Simulation summary

Task: estimate the DFT-r2SCAN result for Ac4BiTe3 (space group I4/mmm).
Answer: G 25 GPa and modulus of elasticity 64 GPa

Task: estimate the r²SCAN+rVV10 result for ordered In0.5Al0.5O (space group R-3m).
Answer: G 103 GPa and modulus of elasticity 258 GPa

Task: estimate the DFT-r2SCAN result for MoCoB (space group Pnma).
Answer: G 195 GPa and modulus of elasticity 489 GPa

Task: estimate the DFT-r2SCAN result for ordered Cd0.5Zn0.5Sb (space group P212121).
Answer: G 26 GPa and modulus of elasticity 67 GPa

Q: What does DFT-r2SCAN give for Be5Te3Se2 (space group C2)?
A: The G is 48 GPa and the modulus of elasticity is 115 GPa.

Task: estimate the DFT-r2SCAN result for AlTi2O5 (space group C2/m).
Answer: G 85 GPa and modulus of elasticity 224 GPa

Q: What does DFT-r2SCAN give for SrAgGe (space group P-6m2)?
A: The G is 26 GPa and the modulus of elasticity is 65 GPa.

Q: What does DFT-r2SCAN give for RuZn5 (space group P-62m)?
A: The G is 39 GPa and the modulus of elasticity is 106 GPa.

Q: What does r²SCAN+rVV10 give for CaGaN (space group P4/nmm)?
A: The G is 59 GPa and the modulus of elasticity is 145 GPa.

Task: estimate the r²SCAN+rVV10 result for KTi4Se8 (space group R-3m).
Answer: G 16 GPa and modulus of elasticity 39 GPa

When Sc2O3 (Ia-3) is measured, the shear modulus is 90.5 GPa (on a polycrystal) and the Young's modulus is 241.24 GPa (ceramic, transparent, low porosity).
Task: estimate the DFT-r2SCAN result for Gd2S3-type Sc2O3 (space group Pnma) (no spin).
Answer: G 76 GPa and modulus of elasticity 200 GPa

Q: What does r²SCAN+rVV10 give for Y3SnC (space group Pm-3m)?
A: The G is 69 GPa and the modulus of elasticity is 165 GPa.

Q: What does DFT-r2SCAN give for MgMnPd6 (space group I4mm)?
A: The G is 49 GPa and the modulus of elasticity is 132 GPa.

Q: What does r²SCAN+U give for RaCuZnF7 (space group P21/c)?
A: The G is 31 GPa and the modulus of elasticity is 80 GPa.

Q: What does r²SCAN+rVV10 give for Tb5S7 (space group C2/m)?
A: The G is 43 GPa and the modulus of elasticity is 110 GPa.

Q: What does r²SCAN+U give for BaMg2V2O8 (space group I41/acd)?
A: The G is 54 GPa and the modulus of elasticity is 135 GPa.